First-principles data

Task: estimate the r²SCAN+D3(BJ) result for gold trichloride (P21/c) (+2.25% equibiaxial strain in (001)).
Answer: strong-absorption onset (α = 10 μm⁻¹) 1.905 eV, optical reflectivity at a wavelength of 589 nm 27.35 %, refractive index at 589 nm 2.800, imaginary part of the refractive index at 589 nm 0.988, refractive index at 193 nm 1.690 and imaginary part of the refractive index at 193 nm 0.471

Task: estimate the HSE06 result for ordered Cu3Sn0.5Ge0.5 (P4/mmm).
Answer: enthalpy of formation 0.00 eV/atom

Q: What does r2SCAN give for Fe2Ir5Si (Pbam) (remark: not the ground state)?
A: The speed of sound (longitudinal, polycrystalline) is 5.021 km/s, the isotropic aggregate V_S is 2.486 km/s and the Debye characteristic temperature from elastic data is 348.2 K.

Task: estimate the HSEsol result for K4Cd4As2BiSb (I4mm) (-3.6% equibiaxial strain in (110)).
Answer: calculated smallest valence-to-conduction band gap at the same k-point 0.409 eV

Task: estimate the WC result for PbLiSeF (P4/nmm) (remark: without LO-TO splitting).
Answer: maximum zone-center phonon frequency (no LO-TO splitting) 405 cm⁻¹

Q: What does HSE06 give for MnNi5Ga4 (P4/mmm) (remark: doubtful)?
A: The enthalpy of formation is -0.42 eV/atom.

Task: estimate the HSE06 result for β-magnesium molybdate (uniaxial [100] strain of +4.5%).
Answer: calculated smallest valence-to-conduction band gap at the same k-point 5.279 eV, strain energy per atom 8.754 meV atom⁻¹ and stress along the uniaxial loading direction (positive for tension) 4.791 GPa
As measured, unstrained MgMoO4 (C2/m) has a band gap of 4.97 eV (single crystal, optical absorption edge).

Q: What does SCAN give for 1T-PtSe2 (P-3m1)?
A: The density of states within about 0.2 eV of the Fermi energy is 0.108 states/eV per atom.

Q: What does r2SCAN give for ordered PbHg1.5Zn0.5S3 (P3m1)?
A: The m_h* (harmonic average over directions) is 0.373 m_e.

Q: What does PBEsol give for Zr3NbAl2C2 (P3m1) ((0001) plane strained biaxially by +2%, remaining dimensions unchanged)?
A: The density of states within about 0.2 eV of the Fermi energy is 0.381 states/eV per atom, the strain energy per atom is 13.02 meV atom⁻¹ and the mean in-plane stress σ_∥ (positive = tensile) is 6.192 GPa.

Task: estimate the HSE06+D3 result for ZrAs2O6F2 (P-3m1) (remark: doubtful: it relaxed to a cell whose proportions differ from the given one's by over 8%).
Answer: atomic volume 15.5 Å3/atom

Task: estimate the PBEsol result for Ti2Cd (P63/mmc).
Answer: C13 39.55 GPa, C33 167.9 GPa, C44 37.24 GPa, largest local magnetic moment (spin contribution) 0.745 μ_B, Hill-averaged Poisson ratio 0.313 and speed of sound (longitudinal, polycrystalline) 4.888 km/s

Task: estimate the SevenNet-0 (machine-learned potential) result for CuAl6 (I4/mmm) (-1.5% equibiaxial strain in (001)).
Answer: atomic volume 15.5 Å3/atom

Q: What does LDA give for VFeCu4 (Cmmm) (remark: doubtful: it includes the strain energy of another functional's geometry)?
A: The enthalpy of formation is 0.06 eV/atom.

Task: estimate the HSE06 result for CsAgZnSe2 (Cmme).
Answer: calculated smallest valence-to-conduction band gap at the same k-point 2.827 eV and m_h* (harmonic average over directions) 0.861 m_e

Task: estimate the AK13 result for ordered Hg0.25Mg0.75S0.5Te0.5 (R3m).
Answer: effective mass of electrons 0.33 m_e

Task: estimate the r2SCAN result for TlYbS2 (P63/mmc) (in the unit cell of CsYbS2) (remark: 4f levels left out).
Answer: VRH shear modulus G 18.25 GPa, isotropic Young's modulus in the Voigt–Reuss–Hill (VRH) scheme 45.68 GPa, C11 74.37 GPa, C12 18.48 GPa and C13 7.68 GPa

Task: estimate the r²SCAN+D3(BJ) result for RbCl2 (I4/mmm) (-1.5% equibiaxial strain in (110)).
Answer: effective mass of electrons 1.41 m_e

Q: What does r2SCAN give for Cd4ZnHgSe5Te (Cm) (uniaxial [001] strain of -1.5%)?
A: The strain energy per atom is 0.880 meV atom⁻¹ and the stress along the uniaxial loading direction (positive for tension) is -0.587 GPa.

Task: estimate the r2SCAN result for ordered Sn0.5Ge0.5Si2N4 (Pm) (uniaxial [100] strain of -1%).
Answer: calculated smallest valence-to-conduction band gap at the same k-point 3.432 eV

Q: What does PBEsol give for Na2ScInCl6 (R3) ([1-100] axis strained by +2.25%, remaining dimensions unchanged) (remark: doubtful)?
A: The m_h* (harmonic average over directions) is 8.041 m_e.

Q: What does r2SCAN give for AgSn2Se3 (Immm) (-2% equibiaxial strain in (001))?
A: The longest Sn–neighbour distance in the first coordination sphere is 2.918 Å and the strain along the (001) plane normal is 2.248 %.

Q: What does HSEsol give for HfRh4In2Si (P4/mmm) (+2% equibiaxial strain in (001)) (remark: doubtful)?
A: The strain energy per atom is 10.65 meV atom⁻¹.

Task: estimate the r2SCAN result for Ga2B2As3Sb (P3m1).
Answer: density of states within about 0.2 eV of the Fermi energy 0.147 states/eV per atom